DFT results

At the GFN1-xTB (tight binding) level, h-BN in P63/mmc shows an average volume per atom of 9 Å^3/atom. Experimentally, it has a volume of 9.04 Å³/atom (diffraction).

At the TM level, CaSc2HfO6 in R-3 shows an average volume per atom of 14 Å^3/atom.

According to DFT-r2SCAN, RhGeO4 in Cmmm has a first-shell Rh bond distance (max.) of 1.977 angstrom.

According to RS-DDH, Sr2GeSe4 in P21/m (lattice fixed to that of Sr2GeS4) has a calculated bandgap of 2.3 eV. Measurements on unstrained Sr2GeSe4 (Ama2) find a band gap of 2.0 eV (optical).